Computed values

FeB-type thorium monosilicide
functional: vdW-DF2
cell parameter a: 7.996 angstrom
b: 4.404 angstrom
cell length c: 6.047 angstrom
lab value: a = 7.88, b = 4.15, c = 5.89 Å (diffraction, on the paper's own axes)